DFT results

| Crystal | Space group | Case | measured | Theory | Remark | Result |
|---|---|---|---|---|---|---|
| SnGe₂SeTe₂ | Immm | - | - | TPSSh | - | calculated band gap 0.5 eV |
| Mn₃GaVSe₈ | R3m | -1% (0001) biaxial strain | - | HSE | doubtful | total magnetic moment per atom 0.5 μB per atom |
| Ba₂MgBi₂ | Cmc2₁ | - | - | r²SCAN+rVV10 | doubtful: it includes the strain energy of another functional's geometry | ΔEf -1.0 eV per atom |
| Pb2HgS2Cl2 | C2/m | +3% biaxial strain in the (001) plane | - | GGA-PBEsol | doubtful: it relaxed to a cell whose proportions differ from the given one's by over 8% | conduction-band effective mass 0.47 m_e |
| Mo₄Cu₃Ni₃ | P3m1 | in the Mo₄Ru₃Ni₃ lattice | - | optPBE-vdW | - | total magnetic moment per atom 0.0 μB per atom |
| Co₅Al₄Ge | P4/mmm | moments aligned ferromagnetically | - | GGA-PBEsol | - | ΔEf -0.5 eV per atom |
| ordered In₀.₂Al₀.₈As₀.₈Sb₀.₂ | I4̄m2 | - | - | MN15 | - | calculated minimum direct energy gap 2.839 eV |
| MoTlOF2 | Imma | C2/m order | - | PET-OMat-S (machine-learned potential) | doubtful: it relaxed to a cell whose proportions differ from the given one's by over 8% | polycrystalline transverse sound velocity 2.283 km s⁻¹; θD from elastic constants 301.9 K |
| OsP6O12 | R-3 | - | - | rev-vdW-DF2 | - | total magnetic moment per atom 0.1 μB per atom |
| BaBiO₃ | P1̄ | - | BaBiO3 (C2/m): volume = 16.51 Å³/atom (diffraction) | MACE-MPA-0 (machine-learned potential) | - | cell volume per atom 17 Å³/atom |
| NiFe₆Ge₆ | Immm | - | - | SOGGA | doubtful: it includes the strain energy of another functional's geometry | ΔEf -0.2 eV per atom |
| ZnVAlO₄ | Imma | moments aligned ferromagnetically | - | GGA-PBEsol | - | electronic density of states near the Fermi level (within about 0.4 eV) 0.346 states/eV per atom; spin polarization around the Fermi energy 98.29 %; largest single-site spin moment (m_max) 1.801 μ_B |
| ordered In₀.₅Ga₀.₅N | R3̄m | - | - | r²SCAN | - | unit cell dimension a 3.143 angstrom; length of lattice vector c 15.48 angstrom; density ρ 7.997 g cm⁻³; average nearest-neighbor distance 2.194 angstrom |
| AlPS₂Se₂ | P1 | - | - | GGA-PBEsol | - | isotropic shear modulus μ (Hill approximation) 14.70 GPa; Young's modulus (Voigt–Reuss–Hill average) 36.22 GPa; Poisson's ratio from the Hill-averaged bulk and shear moduli 0.232; vL (polycrystal) 3.594 km s⁻¹; polycrystalline transverse sound velocity 2.123 km s⁻¹ |
| ordered SbScSe₁.₅Te₁.₅ | R3m | - | - | HSE06+D3(BJ) | - | calculated band gap 0.7 eV |
| Pb₄HgSe₅ | I4/mmm | - | - | r²SCAN | - | cell volume per atom 29 Å³/atom |